* Ba3MoO6 (C2/m): LDA (remark: doubtful: it includes the strain energy of another functional's geometry) enthalpy of formation -3.0 eV/atom
* As1 La1 Pd1 (P$\bar{6}$m2): LDA calculated E$_{gap}$ 0.0 eV
* Fe2 Sb3 (R$\bar{3}$c): SevenNet-0 (machine-learned potential) (remark: doubtful: it relaxed to a cell whose proportions differ from the given one's by over 8%; without LO-TO splitting) highest Γ-point phonon frequency 220 cm⁻¹
* Na2 Sb1 Te4 Y1 (P2/m): r²SCAN bulk modulus 32 GPa
* Pb2 S1 Te2 Zn1 (I4/mmm), external pressure of 4.5 GPa: PET-OMat-S (machine-learned potential) cell volume per atom 28 Å³ per atom
* Ag1 Br2 Cs1 (P4/nmm): optB88-vdW cell volume per atom 35 Å³ per atom [lab value: Ag1 Br2 Cs1 (Cmcm): volume 33.86 Å³/atom (diffraction)]
* rock-salt YN (Fm-3m): LDA cell volume per atom 14 Å³ per atom [lab value: volume 14.50 Å³/atom (diffraction)]
* Co2 Ga2 Sn1 (P$\bar{3}$m1): r²SCAN enthalpy of formation 0.0 eV/atom